Computed values

PtCu2Al3 in Fmm2, at 4.5 GPa | r2SCAN | N(E) within ~0.2 eV of EF: 0.321 states/eV per atom
rock-salt ZrN in Fm-3m | optB88-vdW | N(E) within ~0.2 eV of EF: 0.342 states/eV per atom | mean carrier speed at the Fermi energy: 9.978 10⁵ m/s | shear modulus (VRH average): 152.0 GPa | modulus of elasticity (Hill average): 380.2 GPa | elastic modulus C11: 545.9 GPa | elastic modulus C12: 108.2 GPa [lab value: shear modulus 159 GPa (NaCl type), Young's modulus 510 GPa (fcc), C11 471 GPa (rock salt), C12 88 GPa (295 K, neutron scattering)]
CsCl-type LuAu, +3% biaxial (001) strain at constant perpendicular cell length | WC | N(E) within ~0.2 eV of EF: 0.499 states/eV per atom | mean carrier speed at the Fermi energy: 7.028 10⁵ m/s | average in-plane stress (σxx + σyy)/2 (tensile > 0): 5.887 GPa
face-centered cubic Au | RPBE | N(E) within ~0.2 eV of EF: 0.297 states/eV per atom | mean carrier speed at the Fermi energy: 13.16 10⁵ m/s | shear modulus (VRH average): 15.76 GPa | modulus of elasticity (Hill average): 45.33 GPa | elastic modulus C11: 134.2 GPa | elastic modulus C12: 115.1 GPa [lab value: shear modulus 28.5 GPa (polycrystal, hard-drawn), Young's modulus 78 GPa (isotropic), C11 192.3 GPa (single crystal, 300 K, adiabatic), C12 158 GPa (fcc, single crystal)]
CPb3 in P-4m2, +3% biaxial strain in the (001) plane | PBE | N(E) within ~0.2 eV of EF: 0.546 states/eV per atom | mean carrier speed at the Fermi energy: 6.434 10⁵ m/s | average in-plane stress (σxx + σyy)/2 (tensile > 0): 1.504 GPa
Ge2Al2Se5 in P-3m1 | rev-vdW-DF2 (remark: doubtful) | N(E) within ~0.2 eV of EF: 0.040 states/eV per atom
γ-TiAl in P4/mmm, +2% uniaxial strain along [100], other dimensions held | PBEsol | N(E) within ~0.2 eV of EF: 0.909 states/eV per atom | mean carrier speed at the Fermi energy: 3.699 10⁵ m/s | elastic strain energy: 3.461 meV/atom | stress along the uniaxial loading direction (positive for tension): 3.930 GPa
VSe₂, sheet | PW91 | N(E) within ~0.2 eV of EF: 0.623 states/eV per atom | spin polarization P close to the Fermi level: -15.17 % | largest single-site spin moment (m_max): 0.389 μB
LaNdH6 in R-3m | PBEsol | N(E) within ~0.2 eV of EF: 0.211 states/eV per atom | spin polarization P close to the Fermi level: 89.60 % | largest single-site spin moment (m_max): 3.116 μB
Zr₂NTe in Pmm2, +3% biaxial (100) strain at constant perpendicular cell length | r2SCAN | N(E) within ~0.2 eV of EF: 0.584 states/eV per atom
Ti₃IrSi₄ in Pm, ε_biax = -1% in the (001) plane | r2SCAN | N(E) within ~0.2 eV of EF: 0.507 states/eV per atom | elastic strain energy: 2.478 meV/atom | average in-plane stress (σxx + σyy)/2 (tensile > 0): -2.561 GPa
ZrMoSe₄, sheet, uniaxial ΔL/L0 = +2% along the in-plane direction orthogonal to a shortest lattice vector | PW91 | N(E) within ~0.2 eV of EF: 0.542 states/eV per atom
FePdCo2 in I4/mmm, +2.4% biaxial strain in the (001) plane | r2SCAN | N(E) within ~0.2 eV of EF: 0.730 states/eV per atom | mean carrier speed at the Fermi energy: 3.949 10⁵ m/s | spin polarization P close to the Fermi level: -66.32 % | largest single-site spin moment (m_max): 3.046 μB | elastic strain energy: 7.749 meV/atom | average in-plane stress (σxx + σyy)/2 (tensile > 0): 3.899 GPa
PtIrGeSi in Pmn21, +2% uniaxial strain along [010], other dimensions held | r2SCAN+rVV10 | N(E) within ~0.2 eV of EF: 0.147 states/eV per atom
PtCuSn₂ in P3̄m1, ε_biax = +0.8% in the (0001) plane | PBEsol | N(E) within ~0.2 eV of EF: 0.383 states/eV per atom | mean carrier speed at the Fermi energy: 8.841 10⁵ m/s | average in-plane stress (σxx + σyy)/2 (tensile > 0): 1.400 GPa
ScAuSi in P-6m2 | SCAN (remark: doubtful: the average over energy may be far from the value at the Fermi level itself, and can even change the other way) | N(E) within ~0.2 eV of EF: 0.280 states/eV per atom